Calculations on trigonal MgSrO₂ (P3₁21) with HSE06 hybrid DFT (remark: without LO-TO splitting) yield a highest optical phonon frequency at Γ of 656 cm-1. Calculations on tetragonal Mg₃BN₃ (P4/mmm) (-2.4% uniaxial deformation along [110]) with M06 yield a calculated minimum direct band gap of 2.599 eV. Calculations on rhombohedral SnScO₂ (R-3m) with DFT-LDA yield an atomic volume of 14.4 Å^3/atom. With DFT (PBEsol), we obtain for orthorhombic In₂Al₂N₂PAs (Pmm2) (+2% equibiaxial strain in (100)) a calculated band gap of 0.00 eV. With r2SCAN meta-GGA, we obtain for rhombohedral KNbO3 (R3m) a formation energy per atom of -2.78 eV per atom. Experimentally, KNbO3 (orthorhombic perovskite, Amm2) has a formation enthalpy of -1336 kJ/mol (powder, 298 K, oxide melt solution calorimetry with thermochemical cycle). Calculations on tetragonal ZnCs₂Cl₄ (I4/mmm) with r2SCAN meta-GGA yield a CBM effective mass of 0.55 mₑ. With PBEsol on HSE06 bands + SOC, we obtain for chalcopyrite AlGaN₂ a one-third of the trace of the electron mobility tensor at 300 K of 1003 cm² V⁻¹ s⁻¹, an in-plane (basal) electron mobility at 300 K of 1019 cm² V⁻¹ s⁻¹ and a μn (∥ c, T = 300 K) of 971.8 cm² V⁻¹ s⁻¹. Measurements on Al0.5Ga0.5N (alloy, P63mc) find an electron mobility of 33.6 cm²/(V s) (film, doped, 1.4e+18 carriers per cm³, 295 K, Hall mobility, van der Pauw Hall effect). Calculations on MnCo2AuN (P4/mmm) (on the lattice of MnCo2CuN) with PBEsol+SOC yield an electronic density of states near the Fermi level (within about 0.2 eV) of 0.897 states/eV per atom, a largest local magnetic moment (spin contribution) of 3.046 Bohr magnetons and a magnitude of the largest atomic orbital magnetic moment of 0.051 Bohr magnetons.